Simulation summary

CHGNet 0.3.0 (machine-learned potential) gives CuFeOS (space group P3m1) (remark: not the ground state) a frequency of the lowest Γ-point optical mode (negative values denote imaginary frequencies) of 43.20 cm^-1. PBE gives BaSrV<sub>2</sub>O<sub>6</sub> (space group P-6m2) (constrained to the BaSrMn<sub>2</sub>O<sub>6</sub> lattice) a total magnetic moment per atom of 0.08 μB per atom. As measured, TiC (Fm-3m) has a shear modulus of 188 GPa (isotropic average), a Young's modulus of 470 GPa (fcc), a C11 of 513 GPa (single crystal, 298 K), a C12 of 113 GPa (cubic, single crystal, 298 K), a C44 of 175 GPa and a Poisson's ratio of 0.19 (ceramic, 298 K, hot-pressed, pulse echo overlap). GFN1-xTB (tight binding) gives rock-salt TiC (space group Fm-3m) a G<sub>H</sub> of 140.1 GPa, an E<sub>VRH</sub> of 358.7 GPa, a c<sub>11</sub> of 463.1 GPa, a c<sub>12</sub> of 177.4 GPa, a c<sub>44</sub> of 138.2 GPa and a Poisson's ratio (Hill) of 0.281. HSE03 predicts that rhombohedral GeTe (ε<sub>biax</sub> = -1.6% in the (11-20) plane) has a calculated E<sub>g</sub>^dir of 0.540 eV. When Ta2O5 (Amm2) at ambient pressure is measured, the band gap is 4.0 eV (powder, diffuse reflectance). HSE06@PBE predicts that Ta<sub>2</sub>O<sub>5</sub> (space group I4/mmm) (at 2 GPa) has a calculated E<sub>g</sub>^dir of 3.512 eV. HSE06@PBE predicts that LiNbO2 (space group P63/mmc) (-1% biaxial strain in the (0001) plane) has a calculated band gap of 2.46 eV. PBE predicts that CdHgO2 (space group P4/mmm) (+1.5% biaxial strain in the (001) plane) has a cell parameter a of 3.495 Å, a unit cell dimension c of 4.755 Å, a calculated density of 9.865 g/cc, an average nearest-neighbour interatomic distance of 2.377 Å, a smallest first-neighbour distance of cadmium of 2.377 Å and a distance from Cd to its farthest first-shell neighbor of 2.471 Å. Experiment gives unstrained CdCO3 (R-3c) a = 4.92, c = 16.296 Å (X-ray powder diffraction). Experiment gives unstrained CdCO3 (otavite, R-3c) a density of 5.03 g/cm³ (calculated from X-ray cell). PBE gives calcite-type CdCO<sub>3</sub> (ε<sub>biax</sub> = -2.4% in the (10-10) plane) a unit cell dimension c of 16.23 Å, a calculated density of 4.868 g/cc, an average nearest-neighbour interatomic distance of 1.497 Å, a smallest first-neighbour distance of carbon of 1.297 Å, a distance from C to its farthest first-shell neighbor of 1.298 Å and an out-of-plane strain ε<sub>⊥</sub> for the (10-10) orientation of 2.348 %.